compound & symmetry & system & method & remark & result & experiment \\
\hline
monoclinic GaAlPSb & Cm & - & r2SCAN+SOC & - & electron effective mass 0.23 m_0 & - \\
orthorhombic Ca$_{2}$Pb$_{4}$Se$_{3}$S$_{3}$ & Pmmm & - & LDA & doubtful: it includes the strain energy of another functional's geometry & formation energy from the elements -1.07 eV/atom & - \\
MgAl$_{2}$Se$_{4}$ & - & Cd$_{Al}$ center in a sheet, 1 in 8 & PBEsol & - & ΔE$_{sub}$ 1.40 eV & - \\
Y3As2Bi & P-3m1 & (10-10) surface, 10.7 Å film & PBEsol & - & D(E) averaged from about 0.2 eV below to about 0.2 eV above E$_{F}$ 0.335 states/eV per atom & - \\
tetragonal TiCr$_{5}$Si$_{2}$ & P$\bar{4}$m2 & - & r2SCAN & - & formation energy from the elements -0.20 eV/atom & - \\
orthorhombic LaPd$_{2}$ZnHg & F222 & - & BEEF-vdW & - & volume per atom 22.1 Å3/atom & - \\
dolomite-type MnB$_{2}$SnO$_{6}$ & - & Ga$_{B}$ center, 1 in 8 & PBEsol & - & calculated width of the largest electronic gap close to E$_{F}$ 0.775 eV; calculated E$_{LUMO}$ − E$_{HOMO}$ 0.775 eV & - \\
monoclinic Sb$_{3}$AsTe$_{3}$ & C2/m & neutral V$_{Sb}$ center (site 2 of 3), 42-atom cell, from the pure elements & r2SCAN & doubtful: it includes the strain energy of another functional's geometry & ΔE$_{f}$ 0.51 eV & - \\
trigonal CuSnSb & P3m1 & - & PBEsol & - & lattice constant a 4.074 Å; c 4.674 Å; volumetric mass density 7.514 g/cm3; mean NN distance 2.617 Å; shortest interatomic contact 2.586 Å & - \\
monoclinic Cu$_{2}$MgTiSTe$_{3}$ & Cm & - & PBEsol & - & volume per atom 25.4 Å3/atom & - \\
orthorhombic La$_{2}$CuSbS$_{5}$ & Ima2 & - & HSE06 & - & calculated width of the largest electronic gap close to E$_{F}$ 2.473 eV; calculated E$_{LUMO}$ − E$_{HOMO}$ 2.473 eV & band gap 2.06 eV \\
hexagonal BaAgSi(11$\bar{2}$0) surface & P6$_{3}$/mmc & 8.7 Å film & PBEsol & - & D(E) averaged from about 0.2 eV below to about 0.2 eV above E$_{F}$ 0.960 states/eV per atom & - \\
Ba$_{3}$Pd$_{3}$Cu & - & (001)-oriented slab, about 15 Å thick (on the ordered crystal's own axes), with Rh for the outermost Pd & optB88-vdW & - & D(E) averaged from about 0.2 eV below to about 0.2 eV above E$_{F}$ 0.590 states/eV per atom & - \\
SnGeSeTe & R3m & (11-20) surface, 8.4 Å film & WC & - & EA 4.06 eV & - \\
orthorhombic MoSeTe & Pnnm & nanosheet, 1 layer & rVV10 & - & ionization potential (IP) 5.13 eV & - \\
trigonal Y$_{3}$PBi$_{2}$ & P$\bar{3}$m1 & - & PET-OMAD-S (machine-learned potential) & - & min. optical phonon freq. at Γ (imag. as negative) 69.15 cm⁻¹ & - \\
tetragonal Pt$_{2}$CuAl & P4/mmm & Fe$_{Al}$ center, 1 in 8 & PBEsol & - & ΔE$_{sub}$ 2.25 eV & - \\
tetragonal CoNi$_{6}$Sb & P4/mmm & - & PBEsol+DMFT & - & largest paramagnetic-state d-shell local moment at long times 1.482 Bohr magnetons; maximum instantaneous local moment of a d shell 1.821 Bohr magnetons & - \\
MgHfPtPd & F-43m & (110) surface, 9.1 Å film & r2SCAN & - & surface energy 1.49 J/m2 & - \\
Pb2CdS3 & Cmcm & (001) surface, 8.7 Å film & r2SCAN & - & ionization potential (IP) 4.78 eV & - \\
Mn3Fe2Si3 & P63/mcm & Bi substituting for Si, 16.7% Bi & PBEsol & - & D(E) averaged from about 0.4 eV below to about 0.4 eV above E$_{F}$ 0.844 states/eV per atom; spin polarization near the Fermi level -20.04 %; total spin magnetic moment of the cell 20.44 Bohr magnetons; largest single-site spin moment (m$_{max}$) 3.018 Bohr magnetons & - \\
monoclinic Cu$_{2}$HfS$_{3}$ & P2$_{1}$/m & - & HSE06 & - & lattice constant a 6.271 Å; b 3.692 Å; c 10.21 Å; volumetric mass density 5.664 g/cm3; mean NN distance 2.322 Å; β (conventional cell) 94.57 degrees & - \\
trigonal Ta$_{2}$WMoC$_{4}$ & P3m1 & neutral V$_{C}$ center (next to 3 Mo and 3 Ta), 32-atom cell, from the pure elements & r2SCAN+D3(BJ)-ATM+SOC & doubtful: it includes the strain energy of another functional's geometry & ΔE$_{f}$ 1.55 eV & - \\
rhombohedral Al$_{5}$P$_{2}$AsSb$_{2}$ & R3m & - & MACE-MPA-0 (machine-learned potential) & - & compression modulus 72 GPa & - \\
monoclinic Sc$_{2}$In$_{4}$Te$_{3}$S$_{5}$ & Pm & - & rev-vdW-DF2 & - & D(E) averaged from about 0.4 eV below to about 0.4 eV above E$_{F}$ 0.333 states/eV per atom; energy relative to the composition-weighted average of ScIn$_{2}$Te$_{4}$ and ScIn$_{2}$S$_{4}$ in their R$\bar{3}$m forms -4.065 meV per atom & - \\
NbSe2 & P63/mmc & - & r2SCAN & - & D(E) averaged from about 0.4 eV below to about 0.4 eV above E$_{F}$ 0.605 states/eV per atom & - \\
tetragonal Mg$_{4}$La$_{5}$Al(110) surface & P4/mmm & 5.5 Å film & r2SCAN & - & mean NN distance 3.270 Å; distance between the top and bottom atomic planes of the slab 3.426 Å; shortest interatomic contact 3.213 Å & - \\
Ni5Ga4Al & P4/mmm & (110) surface, 4.1 Å film & r2SCAN & - & surface energy 1.38 J/m2 & - \\
cubic TaAg & Pm$\bar{3}$m & - & SCAN & - & volume per atom 17.2 Å3/atom & - \\
monoclinic GaAl$_{3}$N$_{2}$P$_{2}$(010) surface & Cm & 6.9 Å film & PET-OMAD-S (machine-learned potential) & - & surface energy 0.49 J/m2 & - \\
monoclinic NaSnF$_{2}$Br & P2$_{1}$/m & - & HSE06 & - & calculated minimum direct energy gap 4.205 eV & - \\
monoclinic CaPd$_{6}$Sn$_{6}$ & C2/m & In$_{Sn}$ center (site 2 of 3), 1 in 12 & HSE06 & - & ΔE$_{sub}$ -0.15 eV & - \\